Crystal, Space group, Case, measured, Functional, Remark, Result
fcc Cu(001), -, 9.1 Å slab, Cu (Fm-3m): mean surface energy 1.72 J/m² (at melting point), r2SCAN, -, γ_surf 1.7 J/m2
α-GeTe, "R3m, #160", "V(Ge)^{×}, calculated in a cell of 32 atoms", "undoped GeTe (distorted rock salt, R3m): band gap 0.6 eV", SCAN, doubtful, calculated maximum bandgap in the neighbourhood of the Fermi energy 0.739 eV; calculated E_LUMO − E_HOMO 0.000 eV
GaB2P3, "I-4m2, #119", "S(P) (next to 2 B), on 1 of 15 sublattice sites", -, PBE, -, lattice parameter a 3.398 Å; unit cell dimension c 14.97 Å; average distance from the dopant site to its 2 nearest neighbors 2.061 Å; relative variation of the volume per atom -0.038 %
TiCrN2(110), "P4/mmm, #123", 6.2 Å slab, -, PBEsol, -, γ_surf 1.4 J/m2